DFT results

In the lab, SiSe2 (Ibam) shows a volume of 28.25 Å³/atom (diffraction). Calculations on monoclinic silicon(IV) selenide (SiSe2) (C2/c) with rVV10 (remark: doubtful: it relaxed to a cell whose proportions differ from the given one's by over 8%) yield a volume of 28 Å^3/atom.
Calculations on tetragonal Ta8Cu (I4/mmm) with PBEsol yield a density of states within about 0.2 eV of the Fermi energy of 0.924 states/eV per atom, a Voigt–Reuss–Hill shear modulus of 66.41 GPa, a VRH-averaged elastic modulus E of 179.4 GPa, an elastic constant C11 of 268.5 GPa, an elastic constant C12 of 185.5 GPa and an elastic constant C13 of 155.6 GPa.